Simulation summary

## PtNbSi2 (P4/mmm, no. 123)
DFT (LDA) results
mean density of states in a window of roughly ±0.4 eV centred on E_F: 0.524 states/eV per atom

## CsSb2Se6 (Fd-3m, no. 227), fixed CsW2Se6 cell
DFT (LDA) results
computed energy gap: 0.00 eV

## RuHfCa2O6 (P4/mmm, no. 123), fixed Sr2HfRuO6 cell
HSEsol results
remark: doubtful
maximum spin magnetic moment on a single atom: 1.252 μ_B

## ZnO (F-43m)
PET-OMat-S (machine-learned potential) results
atomic volume: 12.4 Å3/atom
experiment: ZnO (P63mc): volume 11.90 Å³/atom (293 K, diffraction)

## GaAl3O6 (Cm, no. 8), (010)-plane biaxial strain: -4.5%, cell clamped out of plane
DFT-r2SCAN results
remark: doubtful
directional harmonic mean hole mass ⟨1/m_h*⟩⁻¹: 3.201 m_e

## Hg3Te2S (P-3m1, no. 164), fixed In3Te2S cell
DFT-r2SCAN results
remark: doubtful
mean density of states in a window of roughly ±0.2 eV centred on E_F: 0.490 states/eV per atom

## Ti2SrBaO6 (P4/mmm, no. 123), +1.5% strain applied along the [001] axis
DFT-PBEsol results
CBM effective mass: 0.55 m_e

## Ni6Si2Ge (P-6, no. 174)
DFT-r2SCAN results
mean density of states in a window of roughly ±0.2 eV centred on E_F: 0.289 states/eV per atom